Simulation summary

[DFT-PBE] Al₂GaN₃ (Cm), Cm-ordered, unlike-pair fraction 50%: formation energy from the elements = -1.09 eV atom⁻¹
[DFT-PBE] Ba₂PNbO₆ (P4/mmm): V/N = 13.9 Å³/atom
[revPBE+D3(BJ)] AlSb (remark: doubtful): m_e* = 0.17 m_0; vs measured: electron mass 0.39 m_e (zincblende, X minimum)
[DFT-PBEsol] ZnSiN₂ (P6̄m2): formation energy from the elements = -0.11 eV atom⁻¹
[PET-OMat-S (machine-learned potential)] AgSbS₂ (R3m) (remark: without LO-TO splitting): highest phonon wavenumber at q = 0 (without LO–TO splitting) = 302 cm⁻¹
[PET-OMat-S (machine-learned potential)] TaAl (P4/mmm): frequency of the lowest Γ-point optical mode (negative values denote imaginary frequencies) = 213.8 cm⁻¹
[PBE+D3(BJ)] Ga₆In₂Se₅S₃ (P3m1): V/N = 24.5 Å³/atom
[DFT-PBEsol] CrNbN₂ (P4/mmm), uniaxial ε_[100] = +3%, ε_⊥ = 0 (remark: doubtful): ΔE vs. the undeformed cell = 12.59 meV per atom
[PET-OMAD-S (machine-learned potential)] Zn₂PI, freestanding sheet: in-plane ⟨Y_2D⟩ = 47.18 N/m
[DFT-PBEsol] HfGeSi₂O₈ (Imm2), under 10 GPa pressure: distance from Hf to its farthest first-shell neighbor = 2.028 Å, ΔV/V_0 = -3.708 %
[HSE06@PBE] B4 MgO, under +4.5% shear between [112̄0] and [11̄00]: calculated minimum direct band gap = 5.064 eV; vs measured: unstrained MgO (Fm-3m): band gap 7.77 eV (reflectance)
[DFT-r2SCAN] ZrTiV2Co4Si4 (Pm): density of states within about 0.4 eV of the Fermi energy = 0.705 states/eV per atom
[DFT-PBEsol] Cs₄H₄Se₃SO₁₆ (P1), under +4.5% shear between [100] and [010]: ΔE vs. the undeformed cell = 0.484 meV per atom, shearing stress = 0.198 GPa
[SevenNet-l3i5 (machine-learned potential)] Pb3HfSn2O9 (P4/mmm) (remark: without LO-TO splitting): highest phonon wavenumber at q = 0 (without LO–TO splitting) = 716 cm⁻¹
[DFT-PBE] rock salt LiH: calculated band gap = 2.97 eV
[PBEsol0] Sc4InN5 (C2/m): calculated band gap = 2.41 eV
[DFT-PBEsol] BiSbTe₃, freestanding sheet, +1% in-plane biaxial strain: valence band maximum below the vacuum level = 5.20 eV
[LDA (VWN)] Al₃As₂Sb (P3m1): calculated band gap = 0.55 eV
[DFT-r2SCAN] AlLuLa₂O₆ (C2/m), [001] axis strained uniaxially by +0.8%: lattice parameter a = 9.727 Å, cell length b = 5.602 Å, length of lattice vector c = 5.719 Å, volumetric mass density = 7.471 g/cm3, average distance from each atom to its closest neighbor = 2.044 Å, smallest first-neighbour distance of oxygen = 1.915 Å
[DFT-PBEsol] VCa₃CAs₂ (P6̄m2): formation energy from the elements = -0.27 eV atom⁻¹
[DFT-PBE] MoW₂ (P3̄m1), +3% biaxial strain parallel to (0001), zero out-of-plane strain (remark: without LO-TO splitting): highest phonon wavenumber at q = 0 (without LO–TO splitting) = 194 cm⁻¹
[DFT-PBEsol] AlGaSc₂N₄ (P4/mmm): calculated minimum direct band gap = 0.682 eV
[Stillinger-Weber (force field)] Zn4Te3Se (P-43m): bulk modulus B = 64 GPa
[PET-OMat-S (machine-learned potential)] AgPtMo₂ (Pmm2): V/N = 15.8 Å³/atom